Calculated properties

* monoclinic FeNbO4 in P2/c: r²SCAN+U maximum local moment m_max 3.99 μB, saturation magnetic polarisation J_s 0.00 T, magnetic energy difference ΔE = E_other − E_FM (lowest-energy other order) -18 meV per magnetic atom
* Zr3GaN in Pm-3m, (100) surface: DFT-r2SCAN specific surface energy 1.4 J m⁻²
* Ge3As4 in I-42m, (001) surface: DFT-r2SCAN specific surface energy 0.5 J m⁻²
* delafossite CuFeO2 in R-3m: r²SCAN+U+rVV10 calculated electronic band gap 1.3 eV; vs experiment: band gap 1.5 eV (p-type)
* Gd2CuTiO6 in P21/m, transition: Néel: r²SCAN+U linear response θ_CW (linear response) -5 K
* Zn4B6O13 in I-43m: DFT-r2SCAN calculated electronic band gap 4.1 eV; vs experiment: band gap 5.71 eV (UV cutoff edge in transmission)
* Na4Ca(CN2)3 in Im-3m: DFT-r2SCAN bulk modulus B 71 GPa
* In4Se3 in Pnnm, temperature: 300: DFT-r2SCAN largest principal value of the r2SCAN BTE lattice thermal conductivity tensor at 300 K 1.08 W/m·K, Tr(κ_L)/3 of the isotopically pure material at 300 K (BTE, r2SCAN functional) 0.74 W/m·K, four-phonon scattering fraction for heat-carrying modes at 300 K from the Boltzmann transport equation with r2SCAN 16.5 %, MFP below which phonons contribute 50% of κ_lat at 300 K (r²SCAN, BTE) 27.8 nm, r2SCAN-BTE κ_l ∥ a at 300 K 0.41 W/m·K, lattice thermal conductivity along the b axis at 300 K (BTE, r2SCAN) 0.70 W/m·K; vs experiment: thermal conductivity 0.84 W/(m K) (polycrystal, 323 K, less the electrons' part, laser flash)
* GaAlSi2As2 in P3m1: DFT-HSE06 smallest HSE06 direct gap between the first and second conduction bands near the band edge (up to 5 eV) 0.38 eV, limited density-of-states mass m_d for electrons with the HSE06 hybrid functional 1.45 mₑ
* MoPt2 in Immm: DFT-r2SCAN formation energy -0.4 eV/atom
* InBi3 in R-3m: r²SCAN+rVV10 formation energy 0.0 eV/atom
* AlN in Fm-3m, temperature: 300, grain: 20: DFT-r2SCAN c-axis phonon thermal conductivity κ_ph at T = 300 K (Boltzmann transport equation, r²SCAN meta-GGA) 75.30 W/m·K; vs experiment: AlN (hexagonal, P63mc): thermal conductivity 285 W/(m K)